ordered In0.5Ga0.5Se (I222, No. 23) by PBE (remark: doubtful: the gap is so narrow that the bands may be crossed or inverted) → calculated band-gap energy 0.0 eV
AlO3V (R32, No. 155), uniaxial ε_[11-20] = +3%, ε⊥ = 0 by PBEsol → net spin moment 0.4 μB per atom
ordered Hf0.25Ti0.25Zr0.5Se2 (I-42m, No. 121) by PBE → calculated band-gap energy 0.3 eV
33R-CSi, -2% [1-100] uniaxial strain by EDIP (force field) → E_strain 5.083 meV atom⁻¹, uniaxial stress (tension positive) -7.851 GPa
CrN3NbV (P-62m, No. 189) by PBE → density 6.539 g cm⁻³, ⟨dNN⟩ 1.950 Å, lattice parameter a 5.001 Å, cell length c 5.578 Å
InO7ScSi2 (C2, No. 5), under 3 GPa pressure by SevenNet-0 (machine-learned potential) → mean atomic volume 12 A^3/atom
ordered Si0.375Ge0.625 (P-43m, No. 215) by Tersoff (force field) → lowest optical phonon frequency at Γ (imaginary shown as negative) 168.9 cm^-1
ordered Zn2Sb0.5As0.5 (P4mm, No. 99) by PBE → density of electronic states g(E) within roughly 0.2 eV on either side of the Fermi level 0.349 states/eV per atom
Mg3S2Se (P-3m1, No. 164), under biaxial strain of +1% in the (11-20) plane by LDA → relative change in the (11-20) interplanar spacing -0.551 %
cubic SrF2 (Fm-3m), +0.5% biaxial strain in the (001) plane by MACE-MPA-0 (machine-learned potential) → mean atomic volume 17 A^3/atom [experiment: unstrained SrF2 (Fm-3m): volume 16.26 Å³/atom (diffraction)]
tetragonal C2Sr (I4/mmm, No. 139) by HSEsol → calculated band-gap energy 2.9 eV
Br6Mo (Im-3m, No. 229) by LDA → calculated band-gap energy 0.5 eV
Zr2CSn MAX phase (P63/mmc), +0.8% uniaxial strain along [11-20] by r2SCAN → density of electronic states g(E) within roughly 0.2 eV on either side of the Fermi level 0.374 states/eV per atom, E_strain 0.657 meV atom⁻¹, uniaxial stress (tension positive) 1.574 GPa
MoSe6Sn2 (R-3, No. 148) by LDA → ΔEf -0.4 eV per atom
Cd2O6SiTi (Fm-3m, No. 225) by HSE06 → calculated lowest direct band-gap energy E_dir 2.215 eV
hollandite-type Ir4KO8 (I4/m, No. 87), +1% [001] uniaxial strain by PBE → E_strain 1.282 meV atom⁻¹, uniaxial stress (tension positive) 3.435 GPa
W2SSe3 (P-3m1), P-3m1 order with 5% unlike pairs by GFN1-xTB (tight binding) → mean atomic volume 18 A^3/atom
In2Al5AsSb4P2 (Cm), +1% uniaxial strain along [100] by MACE-MPA-0 (machine-learned potential) → E_strain 0.417 meV atom⁻¹, uniaxial stress (tension positive) 0.496 GPa
TiSiO4 (I41md), -0.75% biaxial strain in the (100) plane by GLLB-SC → harmonic average of the effective mass of holes over crystal directions 2.021 m_0
CGe4Sn (C2, No. 5) by PBEsol → ΔEf 0.4 eV per atom
Ba2SnZrO6 (P4/mmm) by PBEsol (remark: without LO-TO splitting) → highest-frequency Γ mode without LO–TO splitting 712 cm^-1
HfSSe, two-dimensional crystal, keeping the PtSSe lattice by HSE06 → ionization potential (IP) 6.1 eV
Ni2GeSi (Pmc21), -0.5% uniaxial strain along [010] by PBE → mean atomic volume 13 A^3/atom
ordered HgS0.5Te0.5 (P63mc, No. 186) by PBEsol → calculated band-gap energy 0.0 eV